Computed values

Task: estimate the DFT-PBEsol result for Ti5AlMo3Ni3 [Cmm2].
Answer: near-Fermi-level density of states (DOS, window half-width ≈ 0.4 eV) 0.881 states/eV per atom, Hill-averaged shear modulus G_H 52.68 GPa, VRH Young's modulus 143.7 GPa, highest Γ-point phonon frequency of the simulation cell 325.1 1/cm, Voigt-Reuss-Hill Poisson ratio ν_VRH 0.363 and longitudinal wave speed c_L in a polycrystal 5.856 km/s

Task: estimate the WC result for Au [Fm-3m] (+3% uniaxial strain along [001], other dimensions held).
Answer: near-Fermi-level density of states (DOS, window half-width ≈ 0.2 eV) 0.294 states/eV per atom, mean carrier speed at the Fermi energy 13.13 10⁵ m/s, Drude plasma energy ħω_p averaged over directions 8.739 eV, ħω_p,ab 8.741 eV, ω_p ∥ c 8.736 eV and ρ_0λ averaged over transport directions 8.558 10⁻¹⁶ Ω m²
Experimentally, unstrained Au (Fm-3m) has a plasma energy of 9.01 eV (unscreened Drude value), a plasma energy of 9.03 eV (Drude fit by eye to infrared optical constants) and a plasma energy of 8.45 eV (Drude fit to optical data).